DFT results

MS2 predicts that CrVO4-type InVO4 has a lattice constant a of 5.741 Å, a unit-cell parameter b of 8.545 Å and a length of lattice vector c of 6.641 Å. As measured, InVO4 (Cmcm) has a = 5.758, b = 8.53, c = 6.587 Å (powder X-ray diffraction, on the paper's own axes). LAK predicts that IrAs3 (space group Im-3, cubic) has a lattice constant a of 8.606 Å. As measured, it has a = 8.467 Å (skutterudite, 298 K). revPBE+D3 predicts that NaBa4Sb3O12 (space group Im-3m) has a lattice constant a of 8.339 Å. Experiment gives it a = 8.221 Å (cubic). RPBE predicts that PrB6 (space group Pm-3m, cubic) has a lattice constant a of 4.173 Å. In experiments on it, a = 4.133 Å (CaB6 type, single crystal, X-ray diffraction). r2SCAN meta-GGA gives rutile-type CoF2 a lattice constant a of 4.667 Å and a length of lattice vector c of 3.189 Å. In the lab, CoF2 (P42/mnm) shows a = 4.695, c = 3.182 Å (rutile, 300 K). AM05 gives thiospinel CuRh2S4 a lattice constant a of 9.725 Å. When it is measured, a = 9.791 Å (diffraction). rVV10 gives In2BP3O12 (space group P63/m, hexagonal) a lattice constant a of 8.244 Å and a length of lattice vector c of 7.858 Å. Experiment gives In2BP3O12 (P63/m) a = 8.17, c = 7.737 Å (293 K, diffraction). BLYP predicts that SrMgF4 (space group P21, monoclinic) has a lattice constant a of 7.746 Å, a unit-cell parameter b of 17.180 Å, a length of lattice vector c of 7.942 Å and a beta of 104.80 degrees. SCAN predicts that trigonal Te (space group P3121, trigonal) has a lattice constant a of 4.434 Å and a length of lattice vector c of 5.932 Å. Measurements on Te (P3121) find a = 4.45, c = 5.88 Å (A8). AM05 predicts that orthorhombic perovskite ScAlO3 has a lattice constant a of 5.221 Å, a unit-cell parameter b of 7.219 Å and a length of lattice vector c of 4.922 Å. Experiment gives it a = 5.232, b = 7.204, c = 4.937 Å (diffraction, on the paper's own axes). B3LYP gives cubic Na2S a lattice constant a of 6.558 Å. As measured, it has a = 6.53 Å (fluorite, X-ray diffraction). LAK predicts that orthorhombic CaCl2 (space group Pnnm, orthorhombic) has a lattice constant a of 6.202 Å, a unit-cell parameter b of 6.488 Å and a length of lattice vector c of 4.147 Å. In experiments on it, a = 6.261, b = 6.429, c = 4.167 Å (298 K, X-ray powder diffraction, on the paper's own axes). r2SCAN meta-GGA gives La4Cu6MnS10 (space group P-1, triclinic) a lattice constant a of 6.600 Å, a unit-cell parameter b of 7.298 Å, a length of lattice vector c of 8.821 Å, an angle between the b and c axes of 83.57 degrees, a beta of 74.32 degrees and a γ of 89.89 degrees. r²SCAN+D3 gives FeOCl (space group Pmmn, orthorhombic) a lattice constant a of 3.318 Å, a unit-cell parameter b of 3.726 Å and a length of lattice vector c of 7.916 Å. In experiments on it, a = 3.79 Å (on the paper's own axes). DFT-LDA predicts that Tl2Te3 (space group Cc, monoclinic) has a lattice constant a of 11.580 Å, a unit-cell parameter b of 6.550 Å, a length of lattice vector c of 10.035 Å and a beta of 122.99 degrees. r²SCAN0 gives Ba2SmInSe5 (space group Cmc21, orthorhombic) a lattice constant a of 4.307 Å, a unit-cell parameter b of 19.086 Å and a length of lattice vector c of 13.433 Å. When it is measured, a = 4.287, b = 18.805, c = 13.25 Å (153 K, diffraction, on the paper's own axes). revPBE gives defect chalcopyrite HgIn2Te4 (space group I-4) a lattice constant a of 6.527 Å and a length of lattice vector c of 12.861 Å. In the lab, it shows a = 6.186, c = 12.37 Å (defect chalcopyrite (uncertain), 298 K). HSE06+D3 predicts that Hf3Si2 (space group P4/mbm, tetragonal) has a lattice constant a of 6.924 Å and a length of lattice vector c of 3.613 Å. Measurements on it find a = 6.982 Å (powder, Debye-Scherrer X-ray diffraction). r²SCAN+rVV10 gives filled skutterudite CeRu4Sb12 a lattice constant a of 9.291 Å. Measurements on it find a = 9.266 Å (filled skutterudite). RPBE gives Sr2Si5N8 (space group Pmn21, orthorhombic) a lattice constant a of 5.791 Å, a unit-cell parameter b of 6.924 Å and a length of lattice vector c of 9.469 Å. r²SCAN0 predicts that marcasite FeTe2 has a lattice constant a of 5.561 Å, a unit-cell parameter b of 6.459 Å and a length of lattice vector c of 4.086 Å. In the lab, it shows a = 5.29, b = 6.27, c = 3.86 Å (on the paper's own axes). BEEF-vdW gives α-As2Te3 a lattice constant a of 15.073 Å, a unit-cell parameter b of 4.085 Å, a length of lattice vector c of 10.350 Å and a beta of 94.97 degrees. In experiments on it, a = 14.4 Å (300 K, on the paper's own axes). optB88-vdW gives Zr2Ag (space group I4/mmm, tetragonal) a lattice constant a of 3.248 Å and a length of lattice vector c of 12.086 Å. Experiment gives it a = 3.253 Å (C11b). r²SCAN+U predicts that trippkeite (CuAs2O4) has a lattice constant a of 8.648 Å and a length of lattice vector c of 5.553 Å. Measurements on it find a = 8.57 Å (trippkeite, X-ray powder diffraction). B3LYP gives tetragonal Heusler Rh2FeSn a lattice constant a of 4.213 Å and a length of lattice vector c of 7.013 Å. Measurements on it find a = 4.15, c = 6.912 Å (tetragonally distorted Heusler, 293 K). RPBE gives Na3WO4Cl (space group P4/nmm, tetragonal) a lattice constant a of 7.771 Å and a length of lattice vector c of 5.535 Å. Experimentally, it has a = 7.518, c = 5.36 Å (293 K, diffraction). r2SCAN meta-GGA gives olivine-type Cd2GeO4 (space group Pnma) a lattice constant a of 11.179 Å, a unit-cell parameter b of 6.597 Å and a length of lattice vector c of 5.220 Å. When it is measured, a = 11.12, b = 6.57, c = 5.19 Å (diffraction, on the paper's own axes). RPBE gives K2WO4 (space group C2/m, monoclinic) a lattice constant a of 12.840 Å, a unit-cell parameter b of 6.465 Å, a length of lattice vector c of 7.893 Å and a beta of 116.10 degrees. In experiments on it, a = 12.39, b = 6.105, c = 7.56 Å (crystal structure determination, on the paper's own axes). optB88-vdW predicts that NaCl-type RbH has a lattice constant a of 5.936 Å. Experiment gives it a = 6.037 Å (X-ray diffraction). PBE+D3 predicts that Cr2O3 (space group R-3c, rhombohedral) has a lattice constant a of 4.905 Å and a length of lattice vector c of 13.749 Å. As measured, it has a = 4.96, c = 13.59 Å (corundum). B3LYP predicts that Cs4Ge(P2Se6)2 (space group Pca21, orthorhombic) (remark: it relaxed far from the starting structure) has a lattice constant a of 15.778 Å, a unit-cell parameter b of 8.192 Å and a length of lattice vector c of 25.900 Å. Experiment gives it a = 14.327, b = 7.62, c = 24.63 Å (293 K, diffraction, on the paper's own axes). PBE0 gives Gd4GaSbS9 (space group Aea2, orthorhombic) a lattice constant a of 13.581 Å, a unit-cell parameter b of 13.976 Å and a length of lattice vector c of 14.255 Å. As measured, it has a = 13.573, b = 13.896, c = 14.098 Å (293 K, diffraction, on the paper's own axes).